DFT results

DFT (PBEsol) gives the Fe-Al compound FeAl (Pm-3m, no. 221) a volume per atom of 11.5 Å³ per atom. Measurements on it find a volume of 12.32 Å³/atom (diffraction).
DFT (PBEsol) gives GaAlNAs (P3m1, no. 156) (+0.8% (0001) biaxial strain) a volume per atom of 16.2 Å³ per atom.
PET-OMat-S (machine-learned potential) predicts that Li2CoCl4 (lithium cobalt chloride) (Cmmm, no. 65) has a volume per atom of 19.4 Å³ per atom.
DFT (PBEsol) gives GeO2 (Pccn, no. 56) a volume per atom of 16.1 Å³ per atom. Measurements on GeO2 (P42/mnm) find a volume of 9.21 Å³/atom (diffraction).
DFT (PBEsol) predicts that Ti3C2Si (P63/mmc) has a volume per atom of 11.7 Å³ per atom. In the lab, Ti3C2Si (P63/mmc) shows a volume of 12.06 Å³/atom (diffraction).
GFN1-xTB (tight binding) predicts that HfTi3O8 (hafnium titanium oxide) (Immm, no. 71) has a volume per atom of 9.7 Å³ per atom.
DFT (PBE) gives VBi6P4 (vanadium bismuth phosphide) (P6_3mc, no. 186) a volume per atom of 30.1 Å³ per atom.
DFT (PBEsol) gives Pb6Se5Te (P-6m2, no. 187) a volume per atom of 36.0 Å³ per atom.
PET-OMAD-S (machine-learned potential) predicts that ilmenite-type ZnGeO3 (+0.5% (10-10) biaxial strain) has a volume per atom of 10.0 Å³ per atom.
WC gives IrPdGe (iridium palladium germanide) (P4/nmm, no. 129) a volume per atom of 15.4 Å³ per atom.
DFT (PBEsol) gives Hf4ZrW3C8 (hafnium zirconium tungsten carbide) (Cm, no. 8) (+1.2% (001) biaxial strain) a volume per atom of 11.6 Å³ per atom.
DFT (PBEsol) gives stishovite (SiO2) a volume per atom of 7.9 Å³ per atom. Measurements on it find a volume of 7.75 Å³/atom (diffraction).
DFT (r2SCAN) gives InGaTeSe (Ima2, no. 46) (uniaxially strained by -1% along [100]) a volume per atom of 28.5 Å³ per atom.
MACE-MPA-0 (machine-learned potential) predicts that LiAuSb (lithium gold antimonide) (P4/nmm, no. 129) (-2% (100) biaxial strain) has a volume per atom of 22.6 Å³ per atom.
PET-OMat-S (machine-learned potential) gives the Zn-Au-Ag compound ZnAuAg2 (Pmm2, no. 25) a volume per atom of 17.1 Å³ per atom.
DFT (PBE) predicts that monoclinic Y2O3 (C2/m, no. 12) has a volume per atom of 14.0 Å³ per atom. Experiment gives Y2O3 (Ia-3) a volume of 14.90 Å³/atom (295 K, diffraction).
PET-OMAD-S (machine-learned potential) predicts that TaVO5 (tantalum vanadium oxide) (P2_1/m, no. 11) has a volume per atom of 12.8 Å³ per atom. In experiments on TaVO5 (Pnma), the volume is 16.19 Å³/atom (diffraction).
DFT (r2SCAN) gives the Ti-Al compound TiAl (P4/nmm, no. 129) (uniaxially strained by +3% along [110]) a volume per atom of 16.4 Å³ per atom.
DFT (PBEsol) gives the Li-Zn compound Li3Zn (Fm-3m, no. 225) a volume per atom of 15.8 Å³ per atom.
MACE-MPA-0 (machine-learned potential) predicts that Cu3Fe (Fm-3m) has a volume per atom of 12.1 Å³ per atom.
DFT (PBEsol) predicts that B2 NiMn (Pm-3m) has a volume per atom of 11.8 Å³ per atom. In experiments on it, the volume is 13.23 Å³/atom (diffraction).
DFT (PBEsol) gives In3PAsSb (P3m1, no. 156) a volume per atom of 29.3 Å³ per atom.
DFT (PBE) gives Ga3SbAs2 (P3m1, no. 156) a volume per atom of 25.9 Å³ per atom.
DFT (PBEsol) predicts that MnCoSb4 (manganese cobalt antimonide) (P2/m, no. 10) (uniaxially strained by +2% along [100]) has a volume per atom of 20.3 Å³ per atom.